Calculated properties

DFT (r2SCAN) run on orthorhombic Ni2InPb2Bi4 [Pmn21, No. 31] finished: net moment = 0.00 μB/atom
hybrid DFT (HSE06) run on cubic ZnWO4 [F-43m, No. 216] finished: volume = 25.9 Å³/atom; vs experimental value: ZnWO4 (P2/c): volume 11.03 Å³/atom (diffraction)
DFT (r2SCAN) run on triclinic Hf9C2N8 [P-1, No. 2] finished: density = 12.39 g/cm³, energy above competing phases = 59 meV/atom, cohesive energy = 7.53 eV/atom, states at Fermi level = 0.17 per eV per atom
DFT (r2SCAN) run on hexagonal Cu5Si [P-62m, No. 189] finished: density = 8.31 g/cm³, energy above competing phases = 15 meV/atom, cohesive energy = 4.08 eV/atom, states at Fermi level = 0.31 per eV per atom; vs experimental value: Cu5Si (cubic, P4332): density 7.9 g/cm³
hybrid DFT (HSE06) run on RhPSe [P213] finished: calculated least direct gap = 2.13 eV, calculated band gap with spin-orbit coupling = 1.82 eV
DFT (r2SCAN) run on orthorhombic Be5TiN4 [Pmmn, No. 59] finished: volume = 7.2 Å³/atom
optB86b-vdW run on rhombohedral Sn32GeS7F48 [R3, No. 146] finished: net moment = 0.00 μB/atom
hybrid DFT (HSE06) run on orthorhombic CdGa2O4 [Pnma, No. 62] finished: calculated band gap = 3.17 eV; vs experimental value: CdGa2O4 (Fd-3m): band gap 3.5 eV (powder, diffuse reflectance)